DFT results

PET-OMat-S (machine-learned potential) predicts that CuCd2GaSe4 (I-42m) has a formation energy of -0.53 eV per atom. GGA-PBEsol gives ordered GdSe0.5Te0.5 (R-3m) a formation energy of -1.71 eV per atom. GGA-PBEsol predicts that Y2Ga2AlN5 (I-4m2) has a formation energy of -0.96 eV per atom. PBE+D3(BJ) predicts that Na2CuClBr2 (P3m1) has a formation energy of -1.27 eV per atom. GGA-PBEsol predicts that Rb2Au2Ti2PN3 (Fmm2) (remark: doubtful) has a formation energy of -0.46 eV per atom. PET-OMat-S (machine-learned potential) gives BaGa2B2 (I4/mmm) a formation energy of 0.28 eV per atom. rev-vdW-DF2 predicts that TaReSe4 (P-6m2) has a formation energy of -0.47 eV per atom. GGA-PBEsol predicts that ordered PtSi0.25Ge0.75 (Pm) has a formation energy of -0.56 eV per atom. GGA-PBEsol gives TiPt3Al2 (P-3m1) a formation energy of -0.95 eV per atom. PET-OMat-S (machine-learned potential) gives Ge2Ga2Te5 (P-3m1) (remark: doubtful: it includes the strain energy of another functional's geometry) a formation energy of -0.13 eV per atom. GGA-PBEsol gives 21R-ZnS (starting from R3m structure 1) a formation energy of -0.81 eV per atom. When ZnS (phase not stated) is measured, the formation enthalpy is -206 kJ/mol (298 K). rev-vdW-DF2 predicts that GeSb2Se4 (R3m) has a formation energy of -0.25 eV per atom. LAK gives HfTiTaN3 (P3m1) (remark: doubtful: it includes the strain energy of another functional's geometry) a formation energy of -1.45 eV per atom. PBE+U gives LiCrOF3 (P21) a formation energy of -2.70 eV per atom. GGA-PBE predicts that Ga4PAs2Sb (Amm2) has a formation energy of -0.27 eV per atom. MACE-MPA-0 (machine-learned potential) predicts that ordered Hf0.5Zr0.5N (P3m1) has a formation energy of -1.79 eV per atom. SevenNet-0 (machine-learned potential) predicts that Ni4N (P-43m) has a formation energy of 0.27 eV per atom. GGA-PBEsol predicts that Mn2PdPtNi4 (Pmm2) has a formation energy of -0.14 eV per atom. optB88-vdW gives fluorite-type CoSi2 a formation energy of -0.36 eV per atom. In the lab, it shows a formation enthalpy of -98.7 kJ/mol (powder, 298 K, Knudsen effusion mass spectrometry). GGA-PBE gives Hf2MoN3 (I4/mmm) a formation energy of -1.18 eV per atom. GGA-PBE predicts that ordered NiP0.5As0.5 (Amm2) (ordered, space group Amm2, 39% unlike pairs) (remark: doubtful: it includes the strain energy of another functional's geometry) has a formation energy of -0.32 eV per atom. SevenNet-0 (machine-learned potential) predicts that Sb2GaAs3 (P3m1) has a formation energy of -0.04 eV per atom. GGA-PBEsol gives GeBiSbSe4 (I-4m2) a formation energy of -0.20 eV per atom. GGA-PBE gives Ag2MgHfSe4 (P-3m1) (remark: doubtful: it includes the strain energy of another functional's geometry) a formation energy of -0.60 eV per atom. GGA-PBE predicts that Tb3Co3Ga (Cmcm) has a formation energy of -0.34 eV per atom. GGA-PBEsol gives Pt2Au2CdGe (P-6m2) (remark: doubtful: it includes the strain energy of another functional's geometry) a formation energy of -0.09 eV per atom. LDA predicts that CaNTe3 (R-3) (remark: doubtful: it includes the strain energy of another functional's geometry) has a formation energy of -0.24 eV per atom. LAK predicts that Ga3NPSb (P3m1) has a formation energy of -0.09 eV per atom. GGA-PBE predicts that ErZr2V3Si6 (Immm) has a formation energy of -0.62 eV per atom. SCAN gives HfNb5C5 (Cm) (remark: doubtful: it includes the strain energy of another functional's geometry) a formation energy of -0.79 eV per atom. PW91 predicts that Pb2ZrSnO6 (I4mm) (remark: doubtful: it includes the strain energy of another functional's geometry) has a formation energy of -1.95 eV per atom. LDA gives WAg (Cmme) a formation energy of 0.31 eV per atom.